r2SCAN predicts that RbZn2VMoO8 (space group C2/c) has a calculated bandgap of 3.07 eV.
r2SCAN gives LaY2Pt9 (space group R-3m) a calculated bandgap of 0.00 eV.
r2SCAN predicts that Cu3W2O8 (space group P-1) has a G-modulus of 38 GPa and an elastic modulus of 101 GPa.
HSE06, as a correction to r2SCAN+U+rVV10 gives a (0001)-oriented surface of Cr2TiO8 (space group P-3m1) a HSE06 depth of the valence band maximum below the vacuum level of 9.43 eV and an electron affinity χ of the lowest-energy surface calculated with HSE06 of 6.65 eV.
HSE06 predicts that SnO(SO4) (space group C2/c) has a calculated smallest direct gap of 4.35 eV, a calculated band gap in the presence of spin-orbit coupling of 4.34 eV, a theoretical density of 4.30 g/cm^3 and a formation energy ΔEcp relative to the most competing phases of 39 meV atom⁻¹.
r2SCAN+rVV10 predicts that Ag5ScIn4Se10 (space group I-42d) has a calculated bandgap of 0.84 eV.
r2SCAN gives a (0001)-oriented surface of ZrSe2 (space group P-3m1) an E_vac − E_VBM of 6.00 eV. In the lab, ZrSe2 (P-3m1) shows an ionisation energy of 6.12 eV (single crystal, (001) face, photoemission).
r2SCAN predicts that Ag3V4O12 (space group C2/m) (remark: the magnetic order is undecided) has a total magnetic moment per atom of 0.00 μB per atom.
r2SCAN gives the (010) surface of Mo3NiB3 (space group Cmcm) (no spin) a surface energy σ of 3.36 J/m².
HSE06 gives Sr2BeSb2 (space group P4_2/mcm) a calculated bandgap of 0.41 eV.
r2SCAN+U gives Mn5O8 (space group Pmn2_1) a total magnetic moment per atom of 0.69 μB per atom.
r2SCAN+rVV10 gives AgGa15O16F16 (space group P2) a volume per atom of 10.7 Å³ per atom.
r2SCAN gives Pr7Ni29Ru6 (space group P-6) (remark: 4f moments left out) a total magnetic moment per atom of 0.40 μB per atom.
r2SCAN predicts that Na14LiCuSi16O16N16 (space group P1) has a total magnetic moment per atom of 0.00 μB per atom.
r2SCAN predicts that CsGdCo4Si4 (space group P4/mmm) has an E_f of -0.37 eV/atom.
HSE06 predicts that V2SiTe4 (space group P-1) has a calculated smallest direct gap of 1.37 eV.